Computed values

r2SCAN run on YSc2N3 (space group Immm), at 8 GPa finished: volume = 12 Å³ per atom
PBEsol run on rhombohedral GaInPSb (space group R3m, #160) finished: volume = 27 Å³ per atom
PBEsol run on rutile MnO2, -1% biaxial strain in the (100) plane finished: density of states within about 0.2 eV of the Fermi level = 0.222 states/eV per atom, largest spin moment on one atom = 2.407 μB, energy relative to the unstrained cell = 0.858 meV/atom, mean in-plane stress, positive in tension = -1.604 GPa; vs experiment: unstrained MnO2 (rutile, P42/mnm): ordered moment 2.34 μB (for Mn, neutron scattering)
GLLB-SC run on monoclinic N3Na (space group C2/m, #12) finished: electron effective mass = 1.37 electron masses
HSE06 run on FIPb, two-dimensional crystal, +0.75% biaxial strain in its plane finished: electron affinity = 4.0 eV
rigid-ion Morse (force field) run on monoclinic O3SiZn (space group C2/m, #12), +3% uniaxial strain along [010] (remark: doubtful: it relaxed to a cell whose proportions differ from the given one's by over 8%) finished: volume = 11 Å³ per atom; vs experiment: unstrained O3SiZn (C2/c): volume 11.05 Å³/atom (diffraction)
PBE+D3(BJ) run on SbVSe4 (space group P-6m2), +3% biaxial strain in the (11-20) plane finished: volume = 23 Å³ per atom
PBE+D3(BJ) run on orthorhombic NbSe8W3 (space group Imm2, #44), +2% biaxial strain in the (010) plane finished: calculated band gap = 0.0 eV
HSE06 run on tetragonal O6PbSnTi2 (space group P4/mmm, #123), at 3 GPa finished: calculated band gap = 2.2 eV
PET-MAD-S 1.6 (machine-learned potential) run on monoclinic Nb3O8W (space group P2/m, #10), -3% uniaxial strain along [010], other dimensions held finished: energy relative to the unstrained cell = 11.24 meV/atom, uniaxial stress, positive in tension = -10.88 GPa
PBEsol run on tetragonal HfO6Sr2Ti (space group P4mm, #99), +1.5% biaxial strain in the (001) plane finished: lattice constant a = 5.709 Å, lattice constant c = 4.044 Å, density = 6.269 g/cm³, mean distance to the nearest neighbour = 2.095 Å, shortest distance from Sr to its first shell of neighbours = 2.719 Å, longest distance from Sr to its first shell of neighbours = 3.004 Å
LDA run on Li2AgPd (space group Fm-3m) finished: density = 7.308 g/cm³, mean distance to the nearest neighbour = 2.563 Å, lattice constant a = 5.919 Å, mean distance from the Pd site to its 8 nearest neighbours = 2.563 Å
r²SCAN+rVV10 run on trigonal Ge2MgO5Zr (space group P3m1, #156), +1.5% biaxial strain in the (0001) plane finished: lowest optical phonon at the zone centre (negative if imaginary) = 17.64 cm⁻¹
optB88-vdW run on rhombohedral AlInO3 (space group R32, #155), +1.5% uniaxial strain along [0001] finished: calculated smallest direct gap = 2.485 eV
AM05 run on orthorhombic Ba2O6TiZr (space group Pmm2, #25), -0.75% biaxial strain in the (001) plane (remark: doubtful) finished: hole mass (harmonic mean over directions) = 1.299 m_e
PBE run on Y4Bi3Sb (space group Pm-3m), +3% shear strain between [110] and [001] (remark: without LO-TO splitting) finished: highest zone-center phonon = 150 cm⁻¹
PBEsol run on BiLaOS2, two-dimensional crystal, +2% biaxial strain in its plane finished: ionization energy = 5.5 eV
PBEsol run on monoclinic AuBiCo2O4 (space group C2/m, #12) finished: volume = 12 Å³ per atom
HSE06 run on tetragonal Ge4Se3Te (space group P4mm, #99) finished: calculated band gap = 0.6 eV
HSE06@PBE run on triclinic Al5InO12W (space group P1, #1), +0.5% biaxial strain in the (001) plane finished: calculated band gap = 4.7 eV
PET-OMat-S (machine-learned potential) run on SnZr3O8 (space group Amm2) finished: volume = 12 Å³ per atom
BLYP run on orthorhombic HfNb3O8 (space group C222, #21) (remark: doubtful) finished: density of states within about 0.4 eV of the Fermi level = 0.397 states/eV per atom
PBE+D3(BJ) run on trigonal HfSSe3Sn (space group P3m1, #156), +1.5% biaxial strain in the (0001) plane finished: volume = 25 Å³ per atom
PET-OMat-S (machine-learned potential) run on rock-salt GaAs (space group Fm-3m) finished: shear modulus (Hill average) = 18.95 GPa, Young's modulus (Hill average) = 51.43 GPa, energy relative to the zinc blende structure = 326.8 meV/atom, Poisson's ratio (Hill average) = 0.357, longitudinal speed of sound in a polycrystal = 3.725 km/s, transverse speed of sound in a polycrystal = 1.756 km/s; vs experiment: GaAs (F-43m): shear modulus 46.6 GPa, Young's modulus 119 GPa (single crystal), longitudinal speed of sound 5.09 km/s (298 K), transverse speed of sound 3.35 km/s (single crystal, 300 K, piezoelectrically active shear mode); GaAs (sphalerite, F-43m): Poisson's ratio 0.29
PBE+D3(BJ) run on rhombohedral P2PbSi (space group R3m, #160), -0.8% biaxial strain in the (0001) plane finished: energy relative to the unstrained cell = 1.246 meV/atom, mean in-plane stress, positive in tension = -0.895 GPa
SevenNet-l3i5+D3(BJ) (machine-learned potential) run on monoclinic GeO8Si3 (space group C2, #5) finished: volume = 14 Å³ per atom
GW (G0W0@PBE) run on CuAu-ordered AlAs2Ga, +2% biaxial strain in the (001) plane, other dimensions held finished: calculated band gap = 1.2 eV
PBEsol run on orthorhombic Ag2CuSn (space group Pmn21, #31), at 20 GPa finished: calculated band gap = 0.0 eV
PBE run on Rb2TaNbO6 (space group Fm-3m), on the lattice of K2TaNbO6 (remark: without LO-TO splitting) finished: highest zone-center phonon = 861 cm⁻¹
PBEsol run on orthorhombic LaOS (space group Cmce, #64), -1.5% uniaxial strain along [100] finished: lattice constant a = 12.96 Å, lattice constant b = 5.892 Å, lattice constant c = 5.888 Å, density = 5.523 g/cm³, mean distance to the nearest neighbour = 2.279 Å, shortest distance from La to its first shell of neighbours = 2.365 Å; vs experiment: LaOS (Cmce): a = 13.215, b = 5.943, c = 5.938 Å (diffraction, on the paper's own axes)
r2SCAN run on BiGe2Sb3Te8, two-dimensional crystal, +2.25% biaxial strain in its plane (remark: doubtful) finished: electron affinity = 4.5 eV
PBE run on CuGaSi (space group P4/nmm), -1.5% biaxial strain in the (001) plane finished: density of states within about 0.2 eV of the Fermi level = 0.269 states/eV per atom, mean in-plane stress, positive in tension = -0.992 GPa